First-principles data

[PET-OMAD-S (machine-learned potential)] C (Fd-3m): average volume per atom = 5.6 Å³ per atom; vs experiment: volume = 5.67 Å³/atom (293 K, diffraction)
[PET-MAD-S 1.6 (machine-learned potential)] hexagonal ordered Si0.5Ge0.5 (P-6m2): average volume per atom = 21.4 Å³ per atom
[r²SCAN+rVV10] rhombohedral ScSbSTe2 (R3m): average volume per atom = 27.6 Å³ per atom
[PBE] monoclinic lanthanum tantalate (LaTaO4) (P2/c): average volume per atom = 14.0 Å³ per atom; vs experiment: LaTaO4 (Cmc21): volume = 13.63 Å³/atom (diffraction)
[PET-OMat-S (machine-learned potential)] hexagonal CaMgCdS3 (P-62m): average volume per atom = 23.1 Å³ per atom
[LDA] monoclinic Ge6SiC3 (Cm): average volume per atom = 15.0 Å³ per atom
[LDA] monoclinic ordered GeS0.5Se0.5 (P21/m): average volume per atom = 20.1 Å³ per atom
[LDA] orthorhombic Ag5PdSn2 (Pmm2): average volume per atom = 17.1 Å³ per atom
[SevenNet-0 (machine-learned potential)] InGaPAs (I212121): average volume per atom = 24.8 Å³ per atom
[PBEsol] monoclinic In2Ga3AlSb2As4 (Cm): average volume per atom = 26.4 Å³ per atom
[PBEsol] CuPt-ordered Ga0.5Al0.5As: average volume per atom = 23.0 Å³ per atom
[r²SCAN] trigonal K2PtSi2 (P-3m1): average volume per atom = 37.2 Å³ per atom